formula & space group & system & expt. & method & computed E$_{gap}$ [eV] \\
\hline
Ba$_{3}$WS$_{6}$ & Fm$\bar{3}$m & at 3 GPa & - & B3LYP & 1.07 \\
rock-salt silicon carbide & - & +3% biaxial strain in the (001) plane, other dimensions held & unstrained SiC (21R): band gap = 2.85 eV (4 K, indirect, exciton energy gap (exciton binding energy not added)) & GFN1-xTB (tight binding) & 1.86 \\
Fe$_{2}$PtNi & Cmmm & -1% biaxial strain in the (010) plane & - & PBEsol & 0.00 \\
WSSe & P3m1 & - & WSSe (P3m1): optical gap = 1.84 eV (film, 1 layer, photoluminescence band centre) & rev-vdW-DF2 & 0.74 \\
lanthanum stannate pyrochlore & - & on the lattice of La2Pt2O7 & unstrained La2Sn2O7 (pyrochlore, Fd-3m): band gap = 4.5 eV & HSE06@PBE & 4.99 \\
GeSi$_{4}$ & R$\bar{3}$m & - & Si0.8Ge0.2 (alloy, amorphous): optical gap = 1.62 eV (film, hydrogenated (a-Si1-xGex:H), glow discharge) & HSE06 & 1.18 \\
BaSnZr$_{2}$O$_{6}$ & P4/mmm & on the lattice of BaSnTi2O6 & - & PBE & 3.27 \\
Ge$_{2}$SbAsSe$_{5}$ & P3m1 & - & - & HSE06@PBE & 0.40 \\
Cu2SSe & P3m1 & -0.5% uniaxial strain along [11-20] & - & rev-vdW-DF2 & 0.00 \\
Ge$_{2}$CO$_{6}$ & C2 & +3% shear strain between [010] and [100] & - & WC & 3.60 \\
Si$_{3}$C$_{2}$Ge & Cm & at 9 GPa & - & r2SCAN & 0.00 \\
HfSnS$_{4}$ & P$\bar{3}$m1 & +1.2% biaxial strain in the (0001) plane & - & GW (G0W0 from PBE) & 1.84 \\